| Compound | Symmetry | System | Functional | V/N [Å³ per atom] | measured |
|---|---|---|---|---|---|
| Mg3Zn5O8 | Pm | - | LDA | 11.5 | - |
| Pt2GeSi | Pmc21 | -1% biaxial strain in the (001) plane | PBE | 16.0 | - |
| cotunnite-type BaH2 | - | - | vdW-DF-C09 | 17.9 | volume = 18.54 Å³/atom (diffraction) |
| CdI2-type MgI2 | P-3m1, #164 | - | rVV10 | 34.6 | volume = 34.18 Å³/atom (150 K, diffraction) |
| CuMnAs | Pmm2, #25 | biaxial ε∥ = +1%, (001) plane | SevenNet-l3i5 (machine-learned potential) | 14.5 | - |
| Ti | P6/mmm, #191 | - | PET-OMAD-S (machine-learned potential) | 16.5 | Ti (P63/mmc): volume = 17.66 Å³/atom (diffraction) |
| fcc Pt | - | - | LAK | 16.1 | volume = 15.08 Å³/atom (diffraction) |
| ordered Ga0.5Al0.5P0.25Sb0.75 | R3m, #160 | - | PBE | 28.0 | - |
| Tl3NbSe4 | I-43m | - | PBE | 32.3 | - |
| La2LuAlO6 | P-6m2, #187 | - | PBE | 15.1 | - |
| Ca2TaSnO6 | P4/mmm, #123 | under an applied pressure of 2.5 GPa | PBE | 13.3 | - |
| In2GaAlAs4 | Cm | - | PBE | 26.4 | - |
| Na2AgAl3O6 | C2/c | - | PBEsol | 9.9 | - |
| MoRu | P4/mmm, #123 | - | PBEsol | 14.3 | - |
| KSbCuO3 | Imm2, #44 | - | PBEsol | 13.7 | - |
| ordered K0.5Rb0.5YCdAs2 | Cm, #8 | biaxial ε∥ = +1.5%, (001) plane | PET-OMAD-S+D3(BJ) (machine-learned potential) | 25.6 | - |
| HfZrCN | P3m1, #156 | uniaxial strain ε = -2.4% along [1-100] | PBEsol | 11.9 | - |
| Pt4CuAl10 | I4/mmm | -1.2% uniaxial strain along [110] | EAM (force field) | 16.9 | - |
| LiTl2InF6 | Fm-3m, #225 | uniaxial strain ε = -1% along [001] | PBE | 15.8 | - |
| Ga3PAs2 | I-4m2, #119 | - | GFN1-xTB (tight binding) | 23.5 | - |
| ordered Hf0.25Zr0.25Ti0.5O2 | I-4, #82 | biaxial ε∥ = +1.2%, (001) plane | MACE-MPA-0 (machine-learned potential) | 11.2 | - |
| ordered Sn0.5Ge0.5Se | Pmn21, #31 | biaxial ε∥ = +2.4%, (010) plane | LDA | 24.5 | - |
| BaMgTe2O7 | Ama2, #40 | uniaxial strain ε = -3% along [100] | PBE | 14.5 | unstrained BaMgTe2O7 (Ama2): volume = 14.04 Å³/atom (296 K, diffraction) |
| ordered Cd0.5Hg0.5S | P-4m2, #115 | - | PBEsol | 25.2 | - |
| LaBi2 | Cmce | -2% biaxial strain in the (010) plane | PET-OMat-S (machine-learned potential) | 32.5 | - |
| MnFe2Pd4Pt5 | Pmm2, #25 | - | SevenNet-l3i5 (machine-learned potential) | 15.0 | - |
| LiSe | P63/mmc, #194 | - | PBEsol | 18.8 | - |
| Li2TbMn6Cu3 | Ama2, #40 | - | PBE | 15.2 | - |
| ordered Cd0.875Hg0.125S | Cm, #8 | biaxial ε∥ = +2%, (010) plane | Stillinger-Weber (force field) | 25.6 | - |
| Ga3NPAs | P3m1 | - | PBEsol | 17.9 | - |
| Zr2Ni2In | P4/mbm, #127 | - | BLYP | 17.9 | - |
| CdCl2-type NiCl2 | R-3m, #166 | - | rev-vdW-DF2 | 19.5 | volume = 20.31 Å³/atom (diffraction) |